Simulation summary

TaNb5N6 (space group P-62m), -0.8% biaxial strain in the (0001) plane
functional: PBEsol
average volume per atom: 10.3 Å³ per atom

K5ClBr4 (space group I4/mmm)
functional: PBE
average volume per atom: 36.8 Å³ per atom

Ti2GaAl (space group P4/mmm)
functional: PBEsol
average volume per atom: 15.4 Å³ per atom

BaSrTi2O6 (BST 50/50) (space group Fm-3m)
functional: r2SCAN
average volume per atom: 12.4 Å³ per atom

LiNbO3-type GaFeO3 (space group R3c)
functional: MACE-MPA-0 (machine-learned potential)
remark: not the ground state
average volume per atom: 10.4 Å³ per atom

In2PAs (space group P3m1)
functional: LDA
average volume per atom: 26.2 Å³ per atom

CO2 (carbon dioxide) (space group P6222), at 3 GPa
functional: PBEsol
average volume per atom: 8.0 Å³ per atom
experiment: CO2 (Pa-3) at ambient pressure: volume = 14.82 Å³/atom (150 K, diffraction)

Sn5Si7 (space group Cm)
functional: GFN1-xTB (tight binding)
average volume per atom: 25.9 Å³ per atom

Si2GeC (space group P-4m2), +0.8% uniaxial strain along [110]
functional: PBE
average volume per atom: 15.4 Å³ per atom

Ge2SSe (space group R-3m)
functional: rev-vdW-DF2
average volume per atom: 21.1 Å³ per atom

Cs2Au2Br5I (space group Fmm2)
functional: PBE
average volume per atom: 38.7 Å³ per atom

BaSrHfTiO6 (space group F-43m), at 5 GPa
functional: PBEsol
average volume per atom: 12.8 Å³ per atom